formula; symmetry; system; functional; atomic volume [Å3/atom]; experimental value
orthorhombic Co5Ti; Amm2; -; DFT-PBEsol; 11; -
TiNb3CN3; Pm-3m; -; DFT (r2SCAN); 11; -
tetragonal CeFeGe3; I4mm; +2% uniaxial strain along [001]; rSCAN; 18; -
trigonal cadmium oxide (CdO); P3m1; -; B3PW91; 17; CdO (Fm-3m): volume 12.94 Å³/atom (diffraction)
SnSiGe2; C2/m; -; DFT (r2SCAN); 25; -
tetragonal MgZrPd2; I4/mmm; -; DFT (r2SCAN); 17; -
monoclinic Al3ZnP2; C2/m; -; PET-MAD-S 1.6 (machine-learned potential); 17; -
orthorhombic Cd3Zn2S4Te; Imm2; -; DFT-PBEsol; 24; -
In2GaTe3; P-3m1; +2% biaxial strain in the (0001) plane; DFT-PBEsol; 28; -
monoclinic sodium triniobate (NaNb3O8); C2/c; -; r2SCAN+D3(BJ); 12; NaNb3O8 (Pmmn): volume 14.05 Å³/atom (diffraction)
SrCa3Pb6Ga2; R3m; -; hybrid DFT (HSE06); 30; -
hexagonal ZrIrGe; P-6m2; -; hybrid DFT (HSE06); 17; -
monoclinic MgBeCd4Se2Te4; C2; -; PET-OMAD-S+D3(BJ) (machine-learned potential); 28; -
TaW; Cmme; -; DFT (r2SCAN); 17; -
monoclinic K6Au2IBr3; C2; -; HISS; 39; -
cubic K6OSI2; Fm-3m; -; SCAN+rVV10; 35; -